Computed values

Compound & Space group & Case & Theory & Remark & Result & measured \\
\hline
europium tantalum oxide EuTa2O6 & P4/mmm & -2.4% biaxial strain in the (001) plane & PET-OMat-S (machine-learned potential) & - & cell volume per atom 14 Å^3/atom & unstrained EuTa2O6 (Pmmm): volume = 13.02 Å³/atom (diffraction) \\
AlBN2 & P3m1 & - & PBEsol & without LO-TO splitting & top zone-centre optical mode 1019 cm⁻¹ & - \\
Ca5Ge3H & I4/mcm & +2.25% shear strain between [100] and [001] & PET-OMat-S (machine-learned potential) & - & energy difference ΔE with respect to the unstrained lattice 1.229 meV atom⁻¹; stress in shear 0.726 GPa & - \\
WSSe & P-3m1 & - & PBE+D3(BJ) & - & softest optical mode frequency at q = 0 (negative if unstable) 27.89 cm⁻¹ & - \\
W-Mo-Ir-Pt compound WMoIrPt & Pmm2 & - & revPBE & - & electronic density of states near the Fermi level (within about 0.2 eV) 0.514 states/eV per atom; mean magnitude of the group velocity on the Fermi surface 5.299 10⁵ m/s & - \\
CaSSbY & P4/mmm & - & r2SCAN & - & cell volume per atom 27 Å^3/atom & - \\
niobium molybdenum sulfide NbMoS3 & P21/m & - & GFN1-xTB (tight binding) & - & cell volume per atom 17 Å^3/atom & - \\
NiSi & Pmmn & +1.5% uniaxial strain along [010] & PBEsol & - & cell volume per atom 11 Å^3/atom & unstrained NiSi (Pnma): volume = 12.10 Å³/atom (diffraction) \\
calcium yttrium chromium oxide CaY2CrO6 & R-3 & -3% biaxial strain in the (0001) plane, other dimensions held & BLYP & - & magnetic moment 0.2 μB per atom & - \\
ordered MoSe1.75S0.25 & - & 2D sheet & HSE06@PBE & doubtful & CBM depth below vacuum 3.3 eV & - \\
tungsten gallium selenide W4GaSe8 & F-43m & - & PBEsol & - & cell volume per atom 20 Å^3/atom & - \\
AlAs3BGa & Cm & - & rev-vdW-DF2 & - & electronic density of states near the Fermi level (within about 0.4 eV) 0.039 states/eV per atom & - \\
ordered Sn0.4Ge0.3Si0.3 & R3m & +5.4% shear strain between [11-20] and [0001] & PBEsol & - & electronic density of states near the Fermi level (within about 0.2 eV) 0.127 states/eV per atom; energy difference ΔE with respect to the unstrained lattice 6.231 meV atom⁻¹; stress in shear 1.395 GPa & - \\
Mo2S3Se & P21/m & +0.5% uniaxial strain along [010] & PBE0@PBE & - & computed band gap Eg 1.8 eV & Mo2S3Se (alloy, P63/mmc): optical gap = 1.79 eV (1 layer, photoluminescence) \\
strontium titanium manganese oxide Sr2TiMnO6 & P4/mmm & - & PBEsol & not the ground state & largest local magnetic moment (spin contribution) 2.592 μB & - \\
titanium vanadium oxide TiVO4 & Cmmm & on the lattice of WVO4 & vdW-DF2 & - & computed band gap Eg 0.0 eV & - \\
rock-salt germanium carbide & Fm-3m & - & GFN1-xTB (tight binding) & - & Voigt–Reuss–Hill shear modulus 112.5 GPa; isotropic Young's modulus in the Voigt–Reuss–Hill (VRH) scheme 276.3 GPa; elastic stiffness c11 309.1 GPa; elastic stiffness c12 98.94 GPa; elastic stiffness c44 117.8 GPa; Poisson's ratio from the Hill-averaged bulk and shear moduli 0.228 & - \\
collapsed tetragonal CaFe2As2 & I4/mmm & - & RPBE & - & computed band gap Eg 0.0 eV & - \\
3R-molybdenum diselenide & - & +1.5% biaxial strain in the (0001) plane & r2SCAN+rVV10 & - & harmonic mean of the directional hole effective masses 0.821 mₑ; energy difference ΔE with respect to the unstrained lattice 6.026 meV atom⁻¹; ⟨σ∥⟩ (tension positive) 3.176 GPa & MoSe2 (phase not stated): hole mass = 0.75 m_e (monolayer, spin-resolved, heavier of two spin-split valence bands) \\
cubic strontium titanate & Pm-3m & -2.4% biaxial strain in the (110) plane & HSEsol & - & computed lowest direct band-gap energy E_dir 3.376 eV & unstrained SrTiO3 (cubic perovskite, Pm-3m): smallest direct gap = 3.77 eV (single crystal, 300 K, spectroscopic ellipsometry) \\
monoclinic GaInO3 & C2/m & - & PBE & - & mean distance between the indium site and the 6 closest atoms 2.204 Å & - \\
I2Te2Zr & - & 2D sheet, on the lattice of ThTe2I2 & r2SCAN & - & CBM depth below vacuum 4.4 eV & - \\
ordered Si0.5Ge0.5 & P3m1 & +0.75% shear strain between [1-100] and [0001] & HSE06@PBE & doubtful: the k-points may have missed a band edge, or a crossing of bands & computed band gap Eg 0.9 eV & Si0.5Ge0.5 (alloy, amorphous): optical gap = 1.43 eV (film, hydrogenated a-Si,Ge:H, about 50 at.% Ge, magnetron sputtered, Tauc plot) \\
MgCoTi2O6 & R3 & - & PET-OMat-S (machine-learned potential) & - & elastic stiffness c44 63.16 GPa; Poisson's ratio from the Hill-averaged bulk and shear moduli 0.306; longitudinal wave speed cL in a polycrystal 7.769 km/s; shear sound speed (polycrystalline) 4.104 km/s; Debye temperature ΘD from the average sound velocity 622.5 K & - \\
ordered Cd0.5Zn0.5S0.5Se0.5 & P3m1 & -2% biaxial strain in the (0001) plane & PET-OMAD-S (machine-learned potential) & - & cell volume per atom 23 Å^3/atom & - \\
NbOTe & Cmmm & - & PET-OMat-S (machine-learned potential) & without LO-TO splitting & top zone-centre optical mode 480 cm⁻¹ & - \\
potassium scandium zirconium oxide KScZr2O6 & P4/mmm & - & LDA & doubtful: it includes the strain energy of another functional's geometry & formation energy -3.2 eV atom⁻¹ & - \\
Fe-Co compound Fe15Co & Pm-3m & - & r2SCAN & doubtful: it includes the strain energy of another functional's geometry & formation energy 0.0 eV atom⁻¹ & - \\
ordered Mg0.25Cd0.25Zn0.5S & P3m1 & -2% uniaxial strain along [0001] & PBE0@PBE & - & computed lowest direct band-gap energy E_dir 3.381 eV & - \\
ZrGeO4 & I-4m2 & at 6 GPa & PBEsol & - & cell volume per atom 12 Å^3/atom & ZrGeO4 (I41/a) at ambient pressure: volume = 10.41 Å³/atom (diffraction) \\
Ti-Ta-Ru-Al compound Ti2Ta2Ru5Al & Amm2 & - & r2SCAN & - & cell volume per atom 15 Å^3/atom & - \\
Pd-Co-Ni compound PdCoNi2 & P-6m2 & - & PET-OMat-S (machine-learned potential) & - & cell volume per atom 12 Å^3/atom & - \\